Calculated properties

LDA run on Ga2In4Sb3As3 [Cm, #8] finished: enthalpy of formation = -0.14 eV/atom
PBEsol run on gold cobalt selenide AuCoSe2 [Amm2, #38] (remark: doubtful) finished: enthalpy of formation = 0.18 eV/atom
r2SCAN+rVV10 run on PdNiCoPtSi8 [R3m, #160] finished: enthalpy of formation = -0.34 eV/atom
rev-vdW-DF2 run on NbSiC2 [P-3m1, #164] (remark: doubtful: it includes the strain energy of another functional's geometry) finished: enthalpy of formation = 0.17 eV/atom
PET-OMat-S (machine-learned potential) run on rhodium phosphide RhP4 [Immm, #71] (remark: doubtful: it includes the strain energy of another functional's geometry) finished: enthalpy of formation = 0.06 eV/atom
BLYP run on scandium aluminum oxide ScAlO3 [Cc, #9] finished: enthalpy of formation = -3.45 eV/atom
r²SCAN run on platinum indium antimonide Pt2InSb [Pmn2_1, #31] (remark: doubtful: it includes the strain energy of another functional's geometry) finished: enthalpy of formation = -0.49 eV/atom
LAK run on PbGeO2 [P4/nmm, #129] (remark: doubtful: it includes the strain energy of another functional's geometry) finished: enthalpy of formation = -1.23 eV/atom
MACE-MPA-0 (machine-learned potential) run on Zr2SC MAX phase finished: enthalpy of formation = -1.38 eV/atom
PBEsol+D3 run on Al2SeS [P3m1] (remark: doubtful: it includes the strain energy of another functional's geometry) finished: enthalpy of formation = -0.78 eV/atom
LDA run on tantalum boride TaB2 [P6_3/mmc, #194] (remark: doubtful: it includes the strain energy of another functional's geometry) finished: enthalpy of formation = -0.74 eV/atom [measured: TaB2 (P6/mmm): formation enthalpy -194.7 kJ/mol (298 K, calorimetry)]
PBEsol run on K2TaNbO6 [P4/mmm] finished: enthalpy of formation = -2.70 eV/atom
PBE run on potassium strontium chloride KSrCl3 [P4/mbm, #127] finished: enthalpy of formation = -2.27 eV/atom
PBE run on niobium tungsten tantalum oxide Nb2WTaO8 [Pmmm, #47] (remark: doubtful: it includes the strain energy of another functional's geometry) finished: enthalpy of formation = -2.33 eV/atom
PBE+U run on FeMgGeO4 [Pnma, #62] finished: enthalpy of formation = -2.28 eV/atom
r²SCAN run on PbSrGe2O6 [P4/mmm] finished: enthalpy of formation = -1.96 eV/atom
PBEsol run on Al2NP [Pmn21] finished: enthalpy of formation = -0.79 eV/atom
BLYP run on HfSiO4 [P2, #3] finished: enthalpy of formation = -3.12 eV/atom [measured: HfSiO4 (I41/amd): formation enthalpy -2050 kJ/mol (powder, 298 K, drop solution calorimetry)]
PET-MAD-S 1.6 (machine-learned potential) run on titanium zirconium nitride Ti4ZrN5 [Immm, #71] finished: enthalpy of formation = -1.95 eV/atom
PBEsol run on Al3Ga3NAs5 [Pm, #6] finished: enthalpy of formation = -0.38 eV/atom
PBEsol run on magnesium mercury oxide MgHgO2 [P3m1, #156] finished: enthalpy of formation = -1.41 eV/atom
vdW-DF-cx run on SiSn [Pm-3m, #221] finished: enthalpy of formation = 0.36 eV/atom
PET-MAD-S 1.6 (machine-learned potential) run on Zn2CdSeTe2 [P3m1, #156] finished: enthalpy of formation = -0.63 eV/atom
PBE run on Ga3As2Sb [I-4m2, #119] finished: enthalpy of formation = -0.26 eV/atom
PBEsol run on TaTeSe, nanosheet finished: enthalpy of formation = -0.56 eV/atom
SevenNet-l3i5 (machine-learned potential) run on ZnSnO3 [R32], started as R32 finished: enthalpy of formation = -1.50 eV/atom
PBEsol run on niobium oxide NbO2 [I4/mmm, #139] finished: enthalpy of formation = -2.59 eV/atom [measured: NbO2 (I41/a): formation enthalpy -796 kJ/mol, or -2.75 eV/atom (298 K, thermochemical tables)]
PBEsol run on Zr4O7Te [Pmm2, #25] finished: enthalpy of formation = -3.04 eV/atom
PBEsol run on Fe2IrGa [Fm-3m] finished: enthalpy of formation = -0.01 eV/atom
PBE run on TbFe4Ni6Si2 [P4/nmm] finished: enthalpy of formation = -0.30 eV/atom
PBE run on BaNiCu9P4 [C2/m] finished: enthalpy of formation = -0.27 eV/atom
PET-OMAD-S (machine-learned potential) run on SiS2 [P42/mnm] finished: enthalpy of formation = -0.43 eV/atom [measured: SiS2 (Ibam): formation enthalpy -0.8658 eV/atom (298 K)]